First-principles data

| formula | space group | system | theory | remark | result | observed |
|---|---|---|---|---|---|---|
| K$_4$AgAuSbAs | Cm | - | GGA-PBEsol | - | crystal density 4.416 g/cc; mean nearest-neighbour distance 2.981 Å; unit-cell edge length a 7.879 Å; cell length b 10.19 Å; unit cell dimension c 6.163 Å; β (conventional cell) 90.51 deg | - |
| Ba4SrAl9 | R3m | - | PET-MAD-S 1.6 (machine-learned potential) | - | Hill-averaged shear modulus G$_H$ 29.78 GPa; Young's modulus (Voigt–Reuss–Hill average) 71.39 GPa; maximum zone-centre phonon frequency ω$_{max}$ of the modelled cell 310.4 cm-1; ΔE$_{mix}$ vs. R-3m Sr$_5$Al$_9$ and R-3m Ba$_5$Al$_9$ -4.716 meV/atom | - |
| B2NP | R3m | neutral N vacancy, 28-atom cell, from the pure elements | PET-OMat-S (machine-learned potential) | - | formation energy E$_f$ 2.66 eV | - |
| rock-salt magnesium sulfide | Fm-3m | - | GGA-PBEsol | - | V/N 17.4 A^3/atom | volume = 17.61 Å³/atom (diffraction) |
| NiAlF$_5$ | C2/m | - | LDA+U | - | highest spin moment of any atom 1.866 μ_B | - |
| L12 TiPd$_3$ | - | substitutional Hf impurity at the Ti site, 1 of 8 replaced | GGA-PBE | doubtful: it includes the strain energy of another functional's geometry | substitutional energy -0.97 eV | - |
| BiSb3Se2Te4 | R3m | Mg substituting for Sb (site 2 of 3), 16.7% Mg | PBE+D3(BJ) | doubtful | total magnetization of the cell 0.186 μ_B; highest spin moment of any atom 0.025 μ_B | - |
| PbGeSi6C6Sn2 | Pm | - | PET-OMAD-S (machine-learned potential) | - | formation enthalpy 0.27 eV/atom | - |
| Sn2Si3CGe4 | Cm | (010) surface, 7.8 Å film | PET-OMat-S (machine-learned potential) | - | surface energy γ 0.60 J/m2 | - |
| SnCuO$_2$ | P4mm | nanosheet, 1 monolayer | DFT-LDA | - | energy of cleavage 0.26 J/m2 | - |
| Sn$_2$STe | R-3m | (11-20) slab, 4.3 Å thick film | PW91 | - | ionisation energy 4.80 eV | - |
| NaGeSiN$_3$ | Cm | - | DFT-LDA | - | electron band mass 0.42 m_e | - |
| CsKBa$_4$As$_2$Br$_4$ | Imm2 | - | PET-OMat-S (machine-learned potential) | - | V/N 41.2 A^3/atom | - |
| SnGeSi | P-3m1 | substitutional P impurity at the Si site, P doping level: 25% | GGA-PBE | doubtful | density of states within about 0.4 eV of the Fermi energy 0.145 states/eV per atom | - |
| WTiS$_2$Se$_2$ | Cm | - | PBE+D3(BJ) | - | V/N 18.9 A^3/atom | - |
| monoclinic cesium hydrogen sulfate | - | substitutional Rb impurity at the Cs site, 1 of 4 replaced | HSE06@PBE | - | calculated maximum gap around the Fermi energy 7.541 eV; calculated energy gap between occupied and unoccupied states 7.541 eV | - |
| InGaSe2 | Pmn21 | - | optB86b-vdW | doubtful: the k-points may have missed a band edge, or a crossing of bands | calculated maximum gap around the Fermi energy 0.758 eV; calculated energy gap between occupied and unoccupied states 0.758 eV | - |
| NaScAg$_2$P$_2$ | P-62m | - | PET-MAD-S 1.6 (machine-learned potential) | - | V/N 18.3 A^3/atom | - |
| ZrTiCoSi$_2$ | I-4m2 | substitutional Hf impurity at the Zr site, 1 of 5 replaced | revPBE | - | density of states within about 0.4 eV of the Fermi energy 0.809 states/eV per atom; spin polarisation near the Fermi level 24.56 %; total magnetization of the cell 5.895 μ_B; highest spin moment of any atom 0.709 μ_B | - |
| Hf$_3$CN$_2$ | Immm | - | GGA-PBEsol | - | crystal density 13.70 g/cc; mean nearest-neighbour distance 2.256 Å; unit-cell edge length a 3.207 Å; cell length b 4.522 Å; unit cell dimension c 9.622 Å; mean bond length at the N site for 6-fold coordination 2.271 Å | - |
| GeSi$_2$N$_4$ | P2$_1$/m | (010) slab, 5.9 Å thick film | revPBE+D3 | - | electron affinity 4.32 eV | - |
| In$_2$GaSb$_3$ | Imm2 | (010) slab, 20.7 Å thick film | PW91 | - | electron affinity 4.24 eV | - |
| Ge$_6$Si | Cm | substitutional As impurity at the Si site (site 2 of 2), 1 of 6 replaced | optB88-vdW | - | calculated energy gap between occupied and unoccupied states 0.000 eV | - |
| ScInGa$_2$O$_6$ | R3 | neutral Sc interstitial, periodic cell with 40 atoms | GGA-PBEsol | - | max. displacement of host atoms 0.544 Å | - |
| Mo$_3$Se$_2$STe$_3$ | - | nanosheet | GGA-PBEsol | - | ΔE$_{mix}$ vs. isostructural 2D MoSTe and 2D MoSeTe 2.895 meV/atom | - |
| In$_9$Ga$_3$Se$_6$Te$_5$S | P31m | - | PET-OMat-S (machine-learned potential) | doubtful: it includes the strain energy of another functional's geometry | ΔE$_{mix}$ vs. P3m1 In$_3$GaSe$_2$S$_2$ and P3m1 In$_3$GaSe$_2$Te$_2$ -1.534 meV/atom | - |
| VWN$_2$ | Imm2 | - | optB86b-vdW | - | density of states within about 0.4 eV of the Fermi energy 0.501 states/eV per atom | - |
| CdHg$_4$Te$_5$ | I-4m2 | - | PBEsol+D3 | - | lowest optical phonon frequency at Γ (imaginary shown as negative) 15.78 cm-1 | - |
| iron diantimonide | Pnnm | - | GGA-PBEsol | - | unit-cell edge length a 5.773 Å; cell length b 6.430 Å; unit cell dimension c 3.118 Å; crystal density 8.591 g/cc; mean nearest-neighbour distance 2.526 Å; minimum distance between any two atoms 2.526 Å | a = 5.82, b = 6.52, c = 3.19 Å (marcasite, single crystal, on the paper's own axes), density = 8.16 g/cm³ (loellingite, 298 K) |
| BaAl$_2$P$_2$ | P6$_3$/mmc | - | MACE-MPA-0 (machine-learned potential) | - | elastic stiffness coefficient c$_{44}$ 47.69 GPa; Poisson's ratio (Hill) 0.247; polycrystalline P-wave velocity 5.914 km s⁻¹; shear sound speed (polycrystalline) 3.427 km s⁻¹; Θ$_D$ (elastic) 391.0 K | - |
| Na$_2$ReI$_6$ | R-3 | - | SCAN | - | total magnetic moment per atom 0.33 μB/atom | - |
| GeSi$_{11}$ | Cm | neutral Si-site vacancy (site 3 of 11), 36-atom supercell, Si-rich conditions | GGA-PBEsol | doubtful | formation energy E$_f$ 3.12 eV | - |